Simulation summary

According to WC, rhombohedral Ag2SnSb (R-3m, no. 166) has a density of states within about 0.2 eV of the Fermi energy of 0.377 states/eV per atom and a ⟨vF⟩ of 10.39 10⁵ m/s. At the PET-OMat-S (machine-learned potential) level, rhombohedral In2Ga3NAs4 (R3m, no. 160) ((0001) biaxial strain, ε∥ = +3%, ε⊥ = 0) (remark: without LO-TO splitting) shows a highest optical phonon frequency at Γ of 531 cm⁻¹. At the rev-vdW-DF2 level, rhombohedral Sr2TeBr2 (R-3m, no. 166) (uniaxially strained by +2.25% along [0001]) shows a lowest q = 0 optical phonon frequency ν_opt (minus sign if imaginary) of 54.22 cm⁻¹. According to HSE06, K3Cu3P2 (R-3m) (at 2 GPa) (remark: without LO-TO splitting) has a highest optical phonon frequency at Γ of 379 cm⁻¹. At the r2SCAN level, cubic Pt6Al2B (Fm-3m, no. 225) shows a calculated electronic band gap of 0.00 eV. According to PET-OMat-S (machine-learned potential), tetragonal CuHg2GaSe4 (I-42m, no. 121) (remark: without LO-TO splitting) has a highest optical phonon frequency at Γ of 210 cm⁻¹. According to MACE-MPA-0 (machine-learned potential), BaMgPd2 (R-3m) has an elastic stiffness coefficient c44 of 16.50 GPa, an isotropic Poisson ratio (VRH) of 0.291, a longitudinal acoustic velocity (polycrystalline average) of 3.358 km/s, a transverse elastic wave velocity in the polycrystal of 1.824 km/s and a Debye temperature from elastic wave velocities of 205.4 K. At the MACE-MPA-0 (machine-learned potential) level, Ir3Zn (P-6m2) shows an E_f of -0.03 eV/atom. According to SevenNet-l3i5 (machine-learned potential), orthorhombic CuGaAl2 (Cmcm, no. 63) (remark: without LO-TO splitting) has a highest optical phonon frequency at Γ of 291 cm⁻¹. At the MGGAC level, Y2InAlN4 (P3m1) shows a conduction-band effective mass of 0.21 m_e. In the lab, MnAu4 (ordered tetragonal, I4/m) shows a density of 16.7 g/cm³. At the PBEsol level, monoclinic MnAu4 (C2/m, no. 12) (remark: not the ground state) shows a D_calc of 17.01 g/cm3, a mean nearest-neighbor separation of 2.812 Å, a cell length a of 9.124 Å, a lattice parameter b of 3.942 Å, a c lattice constant of 6.460 Å and a ∠(a, c) of the conventional cell of 134.9 °. At the HSE06+BSE level, tetragonal ordered NaCl0.5Br0.5 (P4/mmm, no. 123) shows an EB of the lowest-lying direct exciton of 0.755 eV, a lowest bright exciton energy of 5.067 eV and a refractive index at λ = 589 nm from the Bethe–Salpeter equation of 1.839. Measurements on PdTe (P63/mmc) find a volume of 21.17 Å³/atom (diffraction). According to r2SCAN, kotulskite (PdTe) (P63/mmc) has an atomic volume of 21.7 Å^3/atom. At the r2SCAN level, monoclinic Y3LuGaB3 (Cm, no. 8) (remark: doubtful: two programs disagree under PBEsol) shows a mean nearest-neighbour (NN) distance of gallium for a coordination number of 2 of 2.246 Å. At the PBEsol level, orthorhombic TiMoGe2Si2 (Amm2, no. 38) (uniaxially strained by +1% along [001]) (remark: without LO-TO splitting) shows a highest optical phonon frequency at Γ of 338 cm⁻¹. At the PBEsol level, orthorhombic BaCa2O3 (Immm, no. 71) shows an atomic volume of 16.5 Å^3/atom.